DFT results

## Pb<sub>2</sub>SnZnSe<sub>4</sub> (Pm)
r²SCAN results
heat of formation: -0.55 eV atom⁻¹

## Mg<sub>3</sub>WAs<sub>3</sub> (Cmcm)
r²SCAN results
electronic density of states near the Fermi level (within about 0.4 eV): 0.346 states/eV per atom

## Ga<sub>2</sub>AlAs<sub>3</sub> (P3m1), +3.6% equibiaxial strain in (0001)
PET-OMat-S (machine-learned potential) results
strain energy: 26.38 meV atom⁻¹
half-trace of the in-plane stress tensor (compression negative): 4.608 GPa

## Al<sub>2</sub>PSb (R3m), pressure: 1 GPa
PBEsol results
remark: without LO-TO splitting
maximum zone-center phonon frequency (no LO-TO splitting): 434 cm-1

## YGa<sub>2</sub>AlN<sub>4</sub> (Pmm2)
RPA@r2SCAN results
heat of formation: -0.98 eV atom⁻¹

## aluminum phosphate (AlPO<sub>4</sub>) (P2<sub>1</sub>), +1.2% equibiaxial strain in (001)
r²SCAN results
remark: without LO-TO splitting
maximum zone-center phonon frequency (no LO-TO splitting): 1266 cm-1

## TiZrIn (P63/mmc)
PET-OMat-S (machine-learned potential) results
bulk modulus K: 97 GPa

## HfNbPd4 (Pmmm)
LDA results
electronic density of states near the Fermi level (within about 0.2 eV): 0.475 states/eV per atom

## CuAgB<sub>2</sub>S<sub>2</sub>Se<sub>2</sub> (C2)
LDA results
computed minimum direct energy gap: 1.768 eV

## MnSn<sub>4</sub> (Fmmm)
r²SCAN results
bulk modulus K: 53 GPa

## Sr2CdAu (Amm2)
HSE06 results
computed VBM–CBM gap: 0.00 eV

## LaCl<sub>2</sub>Br (R-3m)
HSE06+D3 results
remark: without LO-TO splitting
maximum zone-center phonon frequency (no LO-TO splitting): 264 cm-1

## Ta<sub>2</sub>Zr<sub>3</sub> (Fmmm)
r²SCAN results
mean atomic volume: 20.9 Å3/atom

## Mg3Zn3S2Se2Te2 (P1)
PET-MAD-S 1.6 (machine-learned potential) results
isotropic aggregate V<sub>S</sub>: 2.290 km/s
Debye temperature from elastic constants: 260.2 K

## VMo3 (P4/mmm)
PBEsol results
softest optical mode frequency at q = 0 (negative if unstable): 181.6 cm-1
basal-plane resistivity due to electron-phonon scattering at 300 K: 4.451 μΩ·cm
c-axis ρ<sub>e</sub>-ph at 300 K: 4.780 μΩ·cm
total EPC strength λ: 0.250
electron mean free path at 300 K: 18.27 nm

## ZnO2 (Pa-3)
HSE06+BSE results
binding energy of the lowest Q = 0 exciton: 1.061 eV
E<sub>opt</sub> (first bright exciton): 3.583 eV
refractive index at λ = 589 nm from the Bethe–Salpeter equation: 1.903

## CdIn<sub>2</sub>SiO<sub>6</sub> (R-3)
PET-MAD-S 1.6 (machine-learned potential) results
softest optical mode frequency at q = 0 (negative if unstable): 102.3 cm-1
average lattice thermal conductivity at 300 K: 6.785 W m⁻¹ K⁻¹
phonon thermal conductivity κ<sub>ph</sub> in the plane normal to c at 300 K: 6.293 W m⁻¹ K⁻¹
κ<sub>L</sub>,c(300 K): 7.770 W m⁻¹ K⁻¹
average lattice thermal conductivity of the isotopically pure crystal at 300 K: 6.816 W m⁻¹ K⁻¹

## Co<sub>2</sub>PdPt<sub>5</sub> (I4/mmm), ε_[001] = +2.4%, uniaxial
HSE06 results
remark: without LO-TO splitting
maximum zone-center phonon frequency (no LO-TO splitting): 225 cm-1

## PdSi (P4/nmm)
PET-OMat-S (machine-learned potential) results
heat of formation: -0.49 eV atom⁻¹
experiment: PdSi (Pnma): formation enthalpy -57.8 kJ/mol

## MgHgZn<sub>2</sub>Se<sub>4</sub> (P-4m2), -4.5% (001) biaxial strain, out-of-plane dimension fixed
HSE06 results
computed minimum direct energy gap: 1.901 eV
strain energy: 42.38 meV atom⁻¹
half-trace of the in-plane stress tensor (compression negative): -6.532 GPa

## RbRhSe2 (R-3m), on the lattice of CsRhSe2
DD-r2SCANH results
computed minimum direct energy gap: 1.715 eV

## BaSr<sub>3</sub>S<sub>4</sub> (P4/mmm)
PBEsol results
softest optical mode frequency at q = 0 (negative if unstable): 52.52 cm-1
mean electronic dielectric constant ε<sub>∞</sub>: 4.906
mean coefficient of linear thermal expansion at T = 300 K: 13.39 10⁻⁶/K
linear thermal expansion coefficient perpendicular to the c axis at 300 K: 13.64 10⁻⁶/K
c-axis coefficient of thermal expansion (CTE) at 300 K: 12.91 10⁻⁶/K
Grüneisen constant γ at 300 K: 1.458

## Au<sub>2</sub>Ag<sub>8</sub>InSb (C2/m), pressure: 5 GPa
r²SCAN results
remark: without LO-TO splitting
maximum zone-center phonon frequency (no LO-TO splitting): 172 cm-1

## lutetium pyrosilicate (Lu<sub>2</sub>Si<sub>2</sub>O<sub>7</sub>) (C2/m), pressure: 12 GPa
PBEsol results
computed minimum direct energy gap: 4.723 eV
experiment: Lu2Si2O7 (C2/m) at ambient pressure: optical gap 7.15 eV (10 K, exciton peak in synchrotron VUV luminescence excitation)